First-principles data

* Sn2Pb2SeTe3 in R3m, rhombohedral: PBEsol cell parameter a 4.440 Å, length of lattice vector c 43.51 Å, calculated density 7.467 g/cm³, average distance from each atom to its closest neighbor 3.113 Å
* ZrHfBa2N4 in I-4, tetragonal: r2SCAN cell parameter a 5.980 Å, length of lattice vector c 8.630 Å, calculated density 6.461 g/cm³, average distance from each atom to its closest neighbor 2.235 Å
* Al2Ca6O in C2/m, monoclinic: PBEsol cell parameter a 11.68 Å, lattice parameter b 7.071 Å, length of lattice vector c 7.123 Å, calculated density 2.209 g/cm³, average distance from each atom to its closest neighbor 2.567 Å, conventional unit-cell parameter β 127.5 degrees
* V4SiTe8 in F-43m, cubic: PBEsol cell parameter a 10.74 Å, calculated density 6.714 g/cm³, average distance from each atom to its closest neighbor 2.584 Å
* Al2NP in Pmn2_1, orthorhombic: r2SCAN cell parameter a 3.424 Å, lattice parameter b 6.170 Å, length of lattice vector c 5.534 Å, calculated density 2.811 g/cm³, average distance from each atom to its closest neighbor 2.016 Å, min. N–1NN distance 1.910 Å
* Pt2Ti2GeSi in P-4m2, tetragonal, (001) plane strained biaxially by -2.4%: r2SCAN cell parameter a 4.077 Å, length of lattice vector c 6.092 Å, calculated density 9.621 g/cm³, average distance from each atom to its closest neighbor 2.536 Å, min. Ge–1NN distance 2.571 Å, maximum distance from Ge to its first-shell neighbors 2.571 Å
* HgLi2Br4 in I-42m, tetragonal: r2SCAN cell parameter a 5.922 Å, length of lattice vector c 11.68 Å, calculated density 4.330 g/cm³, average distance from each atom to its closest neighbor 2.549 Å, min. Li–1NN distance 2.532 Å, maximum distance from Li to its first-shell neighbors 2.532 Å
* B2 CoFe in Pm-3m: r2SCAN cell parameter a 2.838 Å, calculated density 8.339 g/cm³, average distance from each atom to its closest neighbor 2.458 Å, average distance from Fe to its 8 nearest neighbors 2.458 Å [measured: a = 2.857 Å (diffraction), density 8.23 g/cm³ (wairauite, calculated from X-ray cell)]